First-principles data

crystal  space group  functional  bulk modulus K [GPa]  measured
ScGa2AlO6  Cm  MACE-MPA-0 (machine-learned potential)  153  -
InAl2As3  No. 8  MACE-MPA-0 (machine-learned potential)  68  -
Ta3VC4  No. 47  PET-OMAD-S (machine-learned potential)  301  -
Fe3Ga3N4Cl4  No. 44  MACE-MPA-0 (machine-learned potential)  81  -
RuCoAl2  No. 123  SevenNet-l3i5 (machine-learned potential)  194  -
La2MgPb  P63/mmc  MACE-MPA-0 (machine-learned potential)  38  -
wurtzite InP  No. 186  GFN1-xTB (tight binding)  68  InP (F-43m): bulk modulus 71 GPa (from measured elastic constants)
RbCa4AsO3  P-6m2  MACE-MPA-0 (machine-learned potential)  32  -